DFT results

Compound	Symmetry	Case	Method	Remark	Result	experimental value
(11-20) NaTaN2 surface	R-3m	9.3 Å film	DFT-r2SCAN	-	surface energy 1.6 J/m2	-
GeSi3	R3m	(11-20) surface, 7.8 Å film, hydrogen-capped	DFT-PBEsol	-	calculated band gap 1.1 eV	-
(11-20) InBP2 surface	R3m	3.7 Å film	RPBE	-	electron affinity 4.1 eV	-
Ti3ZrO8	Pmm2	-	DFT-PBEsol	-	lattice constant a 3.698 Å; lattice constant b 6.306 Å; lattice constant c 5.553 Å	-
TaTi2Si3C6	P3m1	N substituting for C (site 5 of 6), 4.17% N	DFT (LDA)	doubtful	density of states within about 0.4 eV of the Fermi level 0.172 states/eV per atom	-
(001) alpha-cristobalite SiO2 surface	P43212	8.8 Å film	DFT-PBE	doubtful: it includes the strain energy of another functional's geometry	surface energy 1.9 J/m2	SiO2 (amorphous): mean surface energy 0.26 J/m² (296 K, total surface energy (enthalpy), heat of solution)
YScInN3	P3m1	-	DFT-PBEsol	-	lattice constant a 3.321 Å; lattice constant c 7.946 Å; density 6.362 g/cm³; mean distance to the nearest neighbour 2.305 Å; shortest distance between two atoms 2.249 Å	-
CuPt-ordered In2PAs	R3m	-	DFT-PBEsol	-	volume 27 Å³/atom	-
(010) Cs2Rb surface	Fmmm	11.3 Å film	DFT-PBE	-	work function 2.1 eV	-
Cd3Zn3S4Se2	P3m1	V(Zn)⁰ center (next to 1 S and 3 Se), 36-atom cell, from the pure elements	DFT (LDA)	doubtful: it includes the strain energy of another functional's geometry	formation energy 3.6 eV	-
Ga5AlN6	Cm	In(Ga) center (site 2 of 5), 1 in 20	DFT-r2SCAN	-	substitution energy 1.6 eV	-
(11-20) Mg2PBr surface	R3m	4.2 Å film	HSE06@PBE	-	ionization energy 5.8 eV	-
C	R-3m	sheet, 1 layer	HSE03	doubtful	work function 4.3 eV	C (graphene, P63/mmc): work function 4.31 eV (monolayer, film, 300 K, scanning Kelvin probe microscopy with gold-calibrated tip)
NiZnAl4	I422	Fe(Ni) center, 1 in 4	PET-OMat-S (machine-learned potential)	-	substitution energy 0.5 eV	-
GeTe3S	Cm	2D sheet, 2 layers	DFT (LDA)	-	density of states within about 0.2 eV of the Fermi level 0.302 states/eV per atom	-
HgZnTe2	R3m	(11-20) surface, 4.4 Å film	DFT-HSE06	-	calculated band gap 2.5 eV	-